First-principles data

beta-TaNO [P21/c], (010) surface, 10.1 Å film
functional: HSE06@PBE
calculated band gap: 1.75 eV
measured: bulk TaNO (P21/c): band gap = 2.5 eV (approximate value)

3R-MoS2 [R3m]
functional: PBE
calculated band gap: 0.89 eV

Al8 S3 Se3 Te2 [#8], sheet, 2L
functional: HSE06@PBE
calculated band gap: 2.00 eV

Al12 Nb1 (001) [#204], 7.6 Å thick film
functional: PBEsol
calculated band gap: 0.00 eV

α-quartz SiO2 [P3221], (0001) surface, 7.3 Å film
functional: HSE06@PBE
calculated band gap: 5.63 eV
measured: bulk SiO2 (quartz, P3121): band gap = 9.0 eV (approximate)

GaAlPSb [R3m]
functional: HSE06@PBE
calculated band gap: 0.89 eV

zinc-blende CdSe
functional: HSE06@PBE
calculated band gap: 1.25 eV
measured: band gap = 1.7 eV (sphalerite, 300 K, direct)

β-SrSi2 (110), 14.0 Å thick film
functional: r2SCAN
calculated band gap: 0.00 eV
measured: bulk SrSi2 (P4332): band gap = 0.04 eV (polycrystal, electrical transport)

Ge1 O16 Si6 Sn1 [#5]
functional: r2SCAN
calculated band gap: 4.68 eV

rutile SnO2 (110), 10.1 Å thick film
functional: SCAN
calculated band gap: 1.07 eV
measured: bulk SnO2 (P42/mnm): band gap = 3.5 eV (approximate)

NiZnAs2Te2 [Pmn21], (100) surface, 4.3 Å film
functional: PBE
calculated band gap: 0.54 eV

S1 Se1 W1 [#160], sheet, 3L
functional: HSE06@PBE
calculated band gap: 0.98 eV
measured: S1 Se1 W1 (R3m): optical gap = 1.77 eV (film, 1 layer, 295 K, micro-photoluminescence peak)

Al1 As1 In1 P1 [#160]
functional: r2SCAN
calculated band gap: 1.11 eV

zinc-blende MgO (110), 21.2 Å thick film
functional: MS2
calculated band gap: 3.21 eV
measured: bulk MgO (Fm-3m): band gap = 7.8 eV

N-melilite La2Si3N4O3
functional: r2SCAN
calculated band gap: 3.35 eV

Ag1 Au1 Co1 Ga1 [#99]
functional: vdW-DF-C09
calculated band gap: 0.00 eV